DFT results

Q: What does SevenNet-0 (machine-learned potential) give for Cs$_2$NaAuCl$_6$ [I4/mmm] (pressure: 3 GPa)?
A: The cell volume per atom is 28.0 Å^3/atom.

Q: What does r2SCAN+D3(BJ) give for W$_4$SeTe$_7$ [Pm] (+3% isotropic strain within the (001) plane)?
A: The cell volume per atom is 26.0 Å^3/atom.

Q: What does LDA give for Ga2Ge2Te5 [P-3m1] (on the lattice of Sc2Ge2Te5)?
A: The electronic density of states near the Fermi level (within about 0.2 eV) is 0.450 states/eV per atom.

Q: What does LDA give for RbBe2BO3F2 [R32]?
A: The calculated smallest direct gap is 5.818 eV.
Experiment gives RbBe2BO3F2 (R32) an optical gap of 8.18 eV (UV absorption edge).

Q: What does PBE give for Hf$_3$TiO$_8$ [Immm] (+2.25% biaxial (001) strain at constant perpendicular cell length) (remark: doubtful)?
A: The m$_e$* is 1.55 m_e.

Q: What does rigid-ion Morse (force field) give for BaCaTi$_2$O$_6$ [Pm] (remark: doubtful)?
A: The Voigt–Reuss–Hill shear modulus is 86.86 GPa, the aggregate Young's modulus Y (VRH) is 222.4 GPa, the ν$_H$ is 0.280, the polycrystalline P-wave velocity is 7.499 km/s, the transverse sound velocity v$_t$ of the polycrystalline aggregate is 4.143 km/s and the elastic Debye temperature θ$_D$ is 598.5 K.

Task: estimate the PET-MAD-S 1.6 (machine-learned potential) result for scandium dodecaboride (ScB$_{12}$) [Fm$\bar{3}$m] (-0.75% isotropic strain within the (110) plane).
Answer: energy difference ΔE with respect to the unstrained lattice 1.480 meV per atom and mean in-plane normal stress in the tension-positive convention -4.179 GPa

Q: What does PBEsol give for rock-salt LaAs [Fm-3m] (+1.5% uniaxial strain along [110], other dimensions held) (remark: without LO-TO splitting)?
A: The highest Γ-point phonon frequency is 133 cm-1.

Task: estimate the PET-OMat-S (machine-learned potential) result for In$_4$Al$_2$P$_3$Sb$_3$ [Cm] (+3% isotropic strain within the (001) plane).
Answer: energy difference ΔE with respect to the unstrained lattice 15.77 meV per atom and mean in-plane normal stress in the tension-positive convention 2.778 GPa

Q: What does PBE give for ZrHfO$_4$ [P$\bar{4}$m2] (pressure: 6 GPa)?
A: The cell volume per atom is 11.0 Å^3/atom.

Task: estimate the HSEsol result for manganous bromide (MnBr$_2$) [C2/m] ([010]–[001] shear strain: +4.5%).
Answer: largest local spin magnetic moment μ$_{spin}$ 4.533 μB
As measured, unstrained MnBr2 (trigonal, P-3m1) has an ordered moment of 5 μB (for Mn, 1.35 K).

Q: What does PBE give for MnFe2Pt2Ni7 [Pmmm] (+1% uniaxial strain along [001])?
A: The lattice parameter along the a axis is 3.634 Å, the b-axis length is 3.650 Å, the unit cell dimension c is 11.00 Å, the theoretical density is 11.01 g/cc, the average distance from each atom to its closest neighbor is 2.541 Å and the d$_{min}$(Ni–first shell) is 2.507 Å.

Q: What does LAK give for TiTaSi$_4$ [P2$_1$/m]?
A: The electronic density of states near the Fermi level (within about 0.4 eV) is 0.370 states/eV per atom.

Task: estimate the PBE result for LaFe$_2$TiO$_6$ [P3m1].
Answer: cell volume per atom 11.7 Å^3/atom

Q: What does LDA give for In$_2$GaAlO$_6$ [Cm] (uniaxial strain ε = +2.25% along [010])?
A: The maximum first-shell O–neighbour separation r$_{max}$ is 2.175 Å and the average lateral strain is -0.356 %.

Task: estimate the PBE result for FeCoPdCu [Pmmm].
Answer: magnetization M 1.23 μB/atom